DFT results

* cubic Ba₂BiTaO₆ (space group #225), uniaxial [001] strain of -1%: DFT (PBE) E_strain 1.283 meV/atom, uniaxial stress σ (positive in tension) -2.334 GPa
* 3C-BaRuO₃, P = 4 GPa: DFT (PBEsol) stiffness matrix element C44 94.74 GPa, maximum site-projected spin moment 0.546 μ_B, ν_VRH 0.288, longitudinal sound velocity vl (polycrystalline) 6.482 km/s, polycrystalline shear wave velocity 3.539 km/s, Debye temperature (elastic) 509.5 K
* Ga1 In1 N3 Sc1 (space group #15): PET-OMat-S (machine-learned potential) cell volume per atom 11.5 Å³/atom
* B4 Fe2 Mo1 (space group #71), (100) in-plane biaxial strain of +2.25%: DFT (PBE) density of states within about 0.2 eV of the Fermi energy 0.506 states/eV per atom, near-EF spin polarization -57.69 %, maximum site-projected spin moment 0.781 μ_B, mean biaxial stress (tension positive) 12.57 GPa
* Ag3 In1 O2 (space group #67): r²SCAN+D3(BJ) density of states within about 0.4 eV of the Fermi energy 0.109 states/eV per atom
* B3 N4 Sb1 (space group #44): PET-MAD-S 1.6 (machine-learned potential) (remark: doubtful: it includes the strain energy of another functional's geometry) ΔHf -0.05 eV/atom
* B-type Sc₂O₃: DFT (PBEsol) closest interatomic contact involving scandium 2.027 angstrom
* Ba1 Hf2 O6 Sr1 (space group #123): DFT (PBEsol) cell volume per atom 14.0 Å³/atom
* EuNiAs (space group P63/mmc): PBE+U maximum site-projected spin moment 6.710 μ_B
* K2LiTe3 (space group Cmcm): DFT (PBEsol) density of states within about 0.4 eV of the Fermi energy 0.348 states/eV per atom
* C2 Nb1 Ta1 (space group #123): revPBE ΔHf -0.65 eV/atom
* Mo1 Ta1 W6 (space group #10), (001) in-plane biaxial strain of -2%: WC density of states within about 0.2 eV of the Fermi energy 0.416 states/eV per atom
* Br1 Cu1 P1 Sb1 (space group #156), at the lattice parameters of CuSbPI: PBE+D3(BJ) ⟨dNN⟩ 2.632 angstrom, Br-site bond length averaged over the 3 nearest neighbours 2.640 angstrom
* ScBa2TaO6 (space group Pmm2): HSE06 hybrid DFT calculated band-gap energy 2.45 eV; vs measured: ScBa2TaO6 (Fm-3m): band gap = 4.66 eV (powder, diffuse reflectance)
* Nb1 O8 Sb1 Sc2 (space group #8): PBE0 calculated band-gap energy 5.69 eV
* C5 Hf1 Si4 (space group #160): PET-OMat-S (machine-learned potential) lowest Γ-point phonon frequency excluding acoustic modes (imaginary reported as negative) 50.31 cm-1
* B2 Li1 Zn1 (space group #187), P = 6 GPa: revTPSS density of states within about 0.2 eV of the Fermi energy 0.143 states/eV per atom
* F8 Mn1 Ni3 (space group #10): LAK magnetic moment 0.25 μ_B/atom
* Al1 Ga1 Ni2 (space group #123): PW91 density of states within about 0.2 eV of the Fermi energy 0.425 states/eV per atom, average electron speed at the Fermi level 6.930 10⁵ m/s
* S2 Se1 Sn3 (space group #71), (100) in-plane biaxial strain of -2%: PET-OMAD-S (machine-learned potential) E_strain 5.696 meV/atom, mean biaxial stress (tension positive) -1.911 GPa
* Cu2 Ga1 In1 O4 (space group #164): GW (G₀W₀@PBEsol) calculated band-gap energy 1.65 eV
* Ga1 In5 P6 (space group #156), uniaxial [0001] strain of +0.75%: DFT (PBEsol) cell volume per atom 24.6 Å³/atom
* tungstenite (WS₂) (space group #194): GFN1-xTB (tight binding) lowest Γ-point phonon frequency excluding acoustic modes (imaginary reported as negative) 23.59 cm-1
* Ge2 S1 Se3 (space group #5), (100) in-plane biaxial strain of +2%: HSE06@PBE calculated band-gap energy 2.67 eV